Sr3Mn4Ge4 [I-43m, No. 217] | r2SCAN meta-GGA (remark: metallic, and in good metals electrons carry most of the heat) | bulk-to-shear modulus ratio: 1.48 | compressional wave velocity: 4.38 km/s | transverse wave speed c_T: 2.61 km/s | Debye-averaged speed of sound: 2.89 km/s | Debye temperature (Θ_D): 304 K | minimum lattice thermal conductivity κ_min: 0.67 W/(m·K)
Ba4As2O [P21/m] | r²SCAN+rVV10 | bulk-to-shear modulus ratio: 1.95 | compressional wave velocity: 3.01 km/s | transverse wave speed c_T: 1.66 km/s | Debye-averaged speed of sound: 1.85 km/s | Debye temperature (Θ_D): 170 K | minimum lattice thermal conductivity κ_min: 0.33 W/(m·K)
V6W5Cr [Immm] | r2SCAN meta-GGA (remark: metallic, and in good metals electrons carry most of the heat) | bulk-to-shear modulus ratio: 3.00 | compressional wave velocity: 5.09 km/s | transverse wave speed c_T: 2.44 km/s | Debye-averaged speed of sound: 2.75 km/s | Debye temperature (Θ_D): 338 K | minimum lattice thermal conductivity κ_min: 0.95 W/(m·K)
La2Ag4ZnAl3 [P-4m2, No. 115] | r2SCAN meta-GGA (remark: metallic, and in good metals electrons carry most of the heat) | bulk-to-shear modulus ratio: 3.43 | compressional wave velocity: 4.09 km/s | transverse wave speed c_T: 1.88 km/s | Debye-averaged speed of sound: 2.11 km/s | Debye temperature (Θ_D): 227 K | minimum lattice thermal conductivity κ_min: 0.57 W/(m·K)
C5H6N6S4 [P-1, No. 2] | r²SCAN+rVV10 | bulk-to-shear modulus ratio: 2.13 | compressional wave velocity: 3.67 km/s | transverse wave speed c_T: 1.97 km/s | Debye-averaged speed of sound: 2.20 km/s | Debye temperature (Θ_D): 288 K | minimum lattice thermal conductivity κ_min: 0.82 W/(m·K)
tetragonal hafnia | r2SCAN meta-GGA | bulk-to-shear modulus ratio: 3.16 | compressional wave velocity: 5.22 km/s | transverse wave speed c_T: 2.46 km/s | Debye-averaged speed of sound: 2.77 km/s | Debye temperature (Θ_D): 370 K | minimum lattice thermal conductivity κ_min: 1.1 W/(m·K) [measured: HfO2 (P21/c): Debye temperature = 484 K (polycrystal, from elastic constants, from sonic-resonance elastic moduli)]
ScPdSn4 [I4/mcm, No. 140] | r2SCAN meta-GGA (remark: metallic, and in good metals electrons carry most of the heat) | bulk-to-shear modulus ratio: 2.54 | compressional wave velocity: 3.89 km/s | transverse wave speed c_T: 1.98 km/s | Debye-averaged speed of sound: 2.22 km/s | Debye temperature (Θ_D): 231 K | minimum lattice thermal conductivity κ_min: 0.54 W/(m·K)
NaAg3S2 [Fd-3m] | r2SCAN meta-GGA | bulk-to-shear modulus ratio: 2.80 | compressional wave velocity: 3.00 km/s | transverse wave speed c_T: 1.47 km/s | Debye-averaged speed of sound: 1.66 km/s | Debye temperature (Θ_D): 182 K | minimum lattice thermal conductivity κ_min: 0.45 W/(m·K)
NbRh4In3 [I4/mmm, No. 139] | r2SCAN meta-GGA (remark: metallic, and in good metals electrons carry most of the heat) | bulk-to-shear modulus ratio: 2.50 | compressional wave velocity: 5.10 km/s | transverse wave speed c_T: 2.60 km/s | Debye-averaged speed of sound: 2.92 km/s | Debye temperature (Θ_D): 342 K | minimum lattice thermal conductivity κ_min: 0.89 W/(m·K)
KNaPtP2 [Cmcm, No. 63] | r2SCAN meta-GGA | bulk-to-shear modulus ratio: 2.03 | compressional wave velocity: 3.42 km/s | transverse wave speed c_T: 1.87 km/s | Debye-averaged speed of sound: 2.08 km/s | Debye temperature (Θ_D): 218 K | minimum lattice thermal conductivity κ_min: 0.49 W/(m·K)
Ag2MnF5 [C2/c, No. 15] | r²SCAN+U | bulk-to-shear modulus ratio: 3.68 | compressional wave velocity: 3.81 km/s | transverse wave speed c_T: 1.70 km/s | Debye-averaged speed of sound: 1.92 km/s | Debye temperature (Θ_D): 238 K | minimum lattice thermal conductivity κ_min: 0.70 W/(m·K)
V4O5(AsO4)2 [P1, No. 1] | r2SCAN meta-GGA | bulk-to-shear modulus ratio: 1.60 | compressional wave velocity: 6.72 km/s | transverse wave speed c_T: 3.92 km/s | Debye-averaged speed of sound: 4.35 km/s | Debye temperature (Θ_D): 582 K | minimum lattice thermal conductivity κ_min: 1.6 W/(m·K)